How well do first-principles methods describe Ba5Ga5Sn (P-6m2)?

Lattice constant c
- calculated, r2SCAN: 10.9 Å
- expt.: 10.86 Å (diffraction)

Lattice constant a
- calculated, r2SCAN: 5.999 Å
- expt.: 5.995 Å (diffraction)